DFT results

When InP (zincblende, F-43m) is measured, the work function is 4.65 eV. LDA predicts that the rock-salt indium(III) phosphide (001) surface (13.8 Å slab) has a work function of 4.9 eV.

PW91 gives the Ti2CrN3 (010) surface (Immm) (8.4 Å slab) a work function of 3.3 eV.

PBEsol predicts that the α-zirconium monosilicide (100) surface (Pnma) (10.4 Å slab) has a work function of 2.7 eV.

r2SCAN gives the W2MoSi6 (001) surface (C222) (19.8 Å slab) a work function of 4.2 eV.

SCAN predicts that the half-Heusler YAuSn (110) surface (F-43m) (9.4 Å slab) has a work function of 3.9 eV.

LDA predicts that the FeTi2S4 (001) surface (C2/m) (5.0 Å slab) (remark: doubtful) has a work function of 5.3 eV.

revPBE predicts that the PtIrSi2 (100) surface (Pmn21) (7.1 Å slab) has a work function of 4.6 eV.

Experimentally, the (0001) surface of Zn (P63/mmc) has a work function of 4.4 eV (single crystal, (0001) face, photoemission). PBEsol predicts that the hcp zinc (0001) surface (P63/mmc) (20.9 Å slab) has a work function of 4.3 eV.